Computed values

Crystal, Symmetry, experiment, Functional, Result
CaHgSiO4·H2O, Cc, -, r²SCAN, hole effective mass m_h* at 17° from the (100) normal 3.3 m₀; valence-band hole effective mass at an angle of 17° to c 8.9 m₀; hole effective mass along [010] 15 m₀
HfZr2Ni3PdAs4, Pm, -, r²SCAN, electronic density of states at the Fermi level N(E_F) 0.12 per eV per atom
VNbPaO6, No. 163, -, r²SCAN+U, mean atomic volume 12 Å³/atom
PdNb2Ta2, No. 69, -, r²SCAN, ε_1 at 633 nm -7.8; ε″(633 nm) 23
Ag4Mg3La, No. 166, -, r²SCAN, colour parameter L* 84; CIE a* 1; b* 0.00; chroma (C*_ab) 1
ZnCdKCl5, No. 15, -, r²SCAN+rVV10, minimum zinc–chlorine bond distance d_min 2.26 Å; minimum cadmium–chlorine bond distance d_min 2.50 Å; minimum potassium–chlorine bond distance d_min 3.06 Å
Bi2SrO4, No. 166, -, r²SCAN+rVV10, energy separation between the two highest valence bands 0.00 eV
ZnNi3Ca2, No. 194, -, r²SCAN, minimum nickel–zinc bond distance d_min 2.54 Å; minimum calcium–nickel bond distance d_min 2.99 Å
V4InGeN2, P-6m2, -, r²SCAN, interband ε_2 at 0.5 eV 56; interband ε_2 at 0.75 eV 47; interband ε_2 at 1 eV 45; interband ε_2 at 1.25 eV 33; interband ε_2 at 1.5 eV 27; interband ε_2 at 2 eV 16
NpLi2K2O4, No. 12, -, r²SCAN shifted to the HSE06 gap, refractive index at 589 nm at 12° to the c axis 1.74; real part of the refractive index at 589 nm with the electric field 10° off the a axis 1.80; refractive index along the b axis at 589 nm 1.83
InSbO4, No. 109, -, HSE06, theoretical E_g^dir 2.21 eV; theoretical band gap including spin-orbit coupling 2.21 eV; theoretical E_g^dir (with SOC) 2.21 eV
Rh4NiSr2As3, No. 115, -, r²SCAN, V_zz at the Sr nucleus -0.70 ×10²¹ V/m²; electric field gradient asymmetry η at the strontium nucleus 0.86; magnitude of e²qQ/h at the Sr site 5.18 MHz; highest nuclear quadrupole resonance frequency of strontium 0.809 MHz; V_zz at the Ni nucleus 2.51 ×10²¹ V/m²; electric field gradient asymmetry η at the nickel nucleus 0.00
YPt, Cmcm, "YPt (Pnma): formation enthalpy = -208 kJ/mol (powder, direct synthesis calorimetry at 1473 K)", r²SCAN, E_f -1.3 eV atom⁻¹
Sr2NCl, No. 166, -, r²SCAN, energy separation between the two highest valence bands 0.00 eV
AlIn2As3, No. 119, -, r²SCAN+rVV10 shifted to the HSE06 gap, "theoretical absorption threshold measured from the band-gap energy 0.09 eV; direct optical absorption onset E_onset at 10 μm⁻¹ 2.49 eV; optical absorption coefficient for vertical transitions at a wavelength of 589 nm 5.7 per μm; ideal solar cell efficiency η (thickness L = 0.5 μm, direct absorption) 29.8 %"
U2CuLi3Se6, No. 2, -, r²SCAN, magnitude of m_s(U) with SOC 1.89 μ_B; total spin moment M_spin with spin–orbit coupling (SOC) 3.79 μB per formula unit
Zn2CuRh, No. 225, -, r²SCAN, colour parameter L* 81; CIE a* -1; b* 14; chroma (C*_ab) 14
Zn2Na3KGe2, No. 6, -, HSE06, theoretical E_g^dir 0.62 eV; theoretical band gap including spin-orbit coupling 0.18 eV; theoretical E_g^dir (with SOC) 0.62 eV
Pd2ScY2, No. 127, -, r²SCAN, V_zz at the Y nucleus -4.40 ×10²¹ V/m²; electric field gradient asymmetry η at the yttrium nucleus 0.95; V_zz at the Sc nucleus 1.84 ×10²¹ V/m²; electric field gradient asymmetry η at the scandium nucleus 0.00; magnitude of e²qQ/h at the Sc site 9.79 MHz; highest nuclear quadrupole resonance frequency of scandium 2.10 MHz
C18H15NO3, No. 2, -, r²SCAN+rVV10 shifted to the HSE06 gap, "direct optical absorption onset E_onset at 1 μm⁻¹ 3.46 eV; theoretical absorption threshold measured from the band-gap energy 0.10 eV; direct optical absorption onset E_onset at 10 μm⁻¹ 3.62 eV; optical absorption coefficient for vertical transitions at a wavelength of 589 nm 0.00 per μm; ideal solar cell efficiency η (thickness L = 0.5 μm, direct absorption) 1.5 %"
Cd2SnGeAs4, I-4, -, GW (G0W0 from HSE06), theoretical E_g^dir 0.46 eV; QP renormalization factor Z_VBM 0.75; quasiparticle weight at the conduction band minimum 0.76
RhNb4C2, No. 63, -, r²SCAN, electronic density of states at the Fermi level N(E_F) 0.50 per eV per atom
LaRhIn5, P4/mmm, -, r²SCAN, minimum rhodium–indium bond distance d_min 2.77 Å; closest In–In contact distance 2.93 Å; minimum lanthanum–indium bond distance d_min 3.33 Å
Ni15ZrSi4, No. 123, -, r²SCAN, bare intraband plasma frequency ħω_p 1.91 eV; minimum Drude plasma frequency over polarization directions 1.28 eV; lowest plasmon frequency 19.05 eV; quasi-static Q_LSPR (−ε_1/ε_2) at 633 nm 0.32; α_s (opaque sample) 37 %; visible transmittance T_vis at a film thickness of 10 nm 18 %